First-principles data

At the r2SCAN level, hexagonal Au3Cu2K (P6/mmm, no. 191) shows a volume per atom of 19 Å3/atom. At the r2SCAN level, tetragonal Fe3Ni2 (I4/mmm, no. 139) shows a volume per atom of 11 Å3/atom. At the r2SCAN level, Ag2HgP8 (P21/c) shows a volume per atom of 20 Å3/atom. According to HSE06, rhombohedral Hf2InK2N3O2 (R-3m, no. 166) has a volume per atom of 14 Å3/atom. According to r2SCAN, orthorhombic O3Sc2 (Pbcn, no. 60) has a volume per atom of 11 Å3/atom. When O3Sc2 (Ia-3) is measured, the volume is 11.80 Å³/atom (diffraction). According to PBEsol, orthorhombic CGeMoTi2 (Cmcm, no. 63) has a volume per atom of 13 Å3/atom. At the r2SCAN level, orthorhombic Mo2S6Ta (Cmcm, no. 63) shows a volume per atom of 19 Å3/atom. According to r2SCAN, tetragonal Nb10O7Ru4 (P4/mmm, no. 123) has a volume per atom of 13 Å3/atom. At the HSE06 level, trigonal Mg2P2Sr (P-3m1, no. 164) shows a volume per atom of 23 Å3/atom. At the r2SCAN level, cubic Ca2SbSe7Y6 (Fm-3m, no. 225) shows a volume per atom of 25 Å3/atom. According to r²SCAN+U, ZnFeO2 (P42/mmc) has a volume per atom of 12 Å3/atom. At the r2SCAN level, monoclinic Ba3IrO6 (C2/m, no. 12) shows a volume per atom of 17 Å3/atom.